formula & space group & case & method & result & measured \\
\hline
tetragonal Al$_{3}$Co$_{2}$Fe$_{2}$Si & P4/mmm, No. 123 & -1% [001] uniaxial strain & PBEsol+DMFT & largest local d moment surviving at long times in the paramagnet 0.417 μ_B; maximum short-time (τ = 0) d-shell moment 1.651 μ_B; quasiparticle mass renormalization 1.528 & - \\
half-Heusler CoTiAs & - & - & PET-OMat-S (machine-learned potential) & G$_{VRH}$ 80.92 GPa; Hill-averaged Young's modulus 206.8 GPa; stiffness matrix element C11 254.9 GPa; stiffness matrix element C12 105.0 GPa; stiffness matrix element C44 85.18 GPa; Poisson's ratio (Hill) 0.278 & - \\
HgI2 & R-3m & - & optB88-vdW & cell volume per atom 38.2 Å³ per atom & HgI2 (P42/nmc): volume = 39.67 Å³/atom (200 K, diffraction) \\
rhombohedral SnAu$_{5}$ & R32, No. 155 & (0001) biaxial strain, ε = -1.5% & HSE & mean in-plane stress σ$_{∥}$ (positive = tensile) -2.967 GPa & - \\